DFT results

DFT (PBEsol) predicts that Al₄GaBP₆ [Cm] has a cell volume per atom of 19 Å³ per atom.
DFT (r2SCAN) predicts that MgLiTeI [P3m1] has a cell volume per atom of 31 Å³ per atom.
DFT (r2SCAN) gives CuPd₃Mn₄ [P4/mmm] (remark: not the ground state) a cell volume per atom of 15 Å³ per atom.
PET-OMat-S+D3(BJ) (machine-learned potential) predicts that zinc-blende ZnSe [F4̄3m] (+4.5% uniaxial strain parallel to [110]) has a cell volume per atom of 23 Å³ per atom. As measured, unstrained ZnSe (F-43m) has a volume of 22.55 Å³/atom (diffraction).
MS2 gives Ga₂TiIn [P4/mmm] a cell volume per atom of 17 Å³ per atom.
hybrid DFT (HSE06) gives Zr₃Mg [Cmcm] a cell volume per atom of 23 Å³ per atom.
hybrid DFT (HSE06) gives L12 CrPd3 [Pm-3m] (remark: doubtful) a cell volume per atom of 15 Å³ per atom.
MS0 predicts that Ba3SrSn2S8 [C2] has a cell volume per atom of 30 Å³ per atom.
SCAN predicts that ordered K₀.₅Rb₀.₅MgAgTe₂ [C222] has a cell volume per atom of 31 Å³ per atom.
DFT (r2SCAN) predicts that ordered Sn₃.₅Ge₃Si₀.₅Pb [Pm] has a cell volume per atom of 30 Å³ per atom.
DFT (r2SCAN) gives Mo₄WTa [Cmmm] (-2% isotropic strain within the (010) plane) a cell volume per atom of 16 Å³ per atom.
DFT (r2SCAN) gives V₂ZnCa₃O₈ [R3̄m] a cell volume per atom of 13 Å³ per atom.